Computed values

According to Buckingham (force field), anatase TiO2 [I41/amd] has an atomic volume of 11.3 Å³/atom. When TiO2 (I41/amd) is measured, the volume is 11.17 Å³/atom (diffraction).
At the PBEsol level, CaSb2Zn2 [P-3m1] (at 0.5 GPa) shows an atomic volume of 24.5 Å³/atom. Experiment gives CaSb2Zn2 (P-3m1) at ambient pressure a volume of 25.50 Å³/atom (diffraction).
At the Stillinger-Weber (force field) level, zinc-blende ZnSe [F-43m] (+0.75% biaxial strain in the (001) plane) shows an atomic volume of 22.9 Å³/atom. In experiments on unstrained ZnSe (F-43m), the volume is 22.55 Å³/atom (diffraction).
According to rev-vdW-DF2, In3Pd2 [P-3m1] has an atomic volume of 20.6 Å³/atom.
At the rigid-ion Morse (force field) level, Li2O (lithia) [Fm-3m] (at 2 GPa) shows an atomic volume of 8.1 Å³/atom. Experimentally, Li2O (Fm-3m) at ambient pressure has a volume of 8.26 Å³/atom (diffraction).
According to PBE, hcp Ru [P63/mmc] has an atomic volume of 13.8 Å³/atom. Experimentally, Ru (P63/mmc) has a volume of 13.55 Å³/atom (diffraction).
According to PBEsol, CuNiRu2 [P3m1] has an atomic volume of 12.4 Å³/atom.
According to MEAM (force field), fluorite-type platinum dialuminide [Fm-3m] (+3% biaxial strain in the (110) plane) has an atomic volume of 16.6 Å³/atom. In experiments on unstrained PtAl2 (Fm-3m), the volume is 17.20 Å³/atom (diffraction).
At the PBE level, rock-salt rubidium fluoride shows an atomic volume of 23.6 Å³/atom. In the lab, it shows a volume of 22.43 Å³/atom (diffraction).
According to PET-MAD-S 1.6 (machine-learned potential), AlPO4 (aluminum orthophosphate) [I-4] (at 12 GPa) has an atomic volume of 10.7 Å³/atom. In experiments on AlPO4 (P3121) at ambient pressure, the volume is 12.89 Å³/atom (diffraction).
At the PBEsol level, Cd2STe [P-4m2] shows an atomic volume of 29.3 Å³/atom.
According to WC, Zr4CN3 [P4/mmm] has an atomic volume of 12.1 Å³/atom.
At the LDA level, zinc-blende boron monophosphide [F-43m] shows an atomic volume of 11.3 Å³/atom. Measurements on it find a volume of 11.77 Å³/atom (diffraction).
According to optB86b-vdW, Ag3Ga [P-3m1] has an atomic volume of 17.0 Å³/atom.
At the PET-OMAD-S (machine-learned potential) level, CaGaSnH [P3m1] shows an atomic volume of 19.5 Å³/atom. Measurements on it find a volume of 20.68 Å³/atom (diffraction).
According to r2SCAN, cubic gallium(III) arsenide has an atomic volume of 22.8 Å³/atom. Experiment gives GaAs (F-43m) a volume of 22.59 Å³/atom (diffraction).